- zinc-blende cobaltous oxide: PBE+U mean atomic volume 12.2 Å³/atom; vs experimental value: CoO (Fm-3m): volume 9.68 Å³/atom (diffraction)
- tetragonal UBa2S6 [#137]: GGA-PBE mean atomic volume 26.2 Å³/atom; vs experimental value: volume 25.62 Å³/atom (100 K, diffraction)
- hexagonal NaKSe [#194]: r2SCAN+rVV10 mean atomic volume 27.3 Å³/atom; vs experimental value: NaKSe (Pnma): volume 28.00 Å³/atom (diffraction)
- LaRhGe [Pnma]: r²SCAN mean atomic volume 20.4 Å³/atom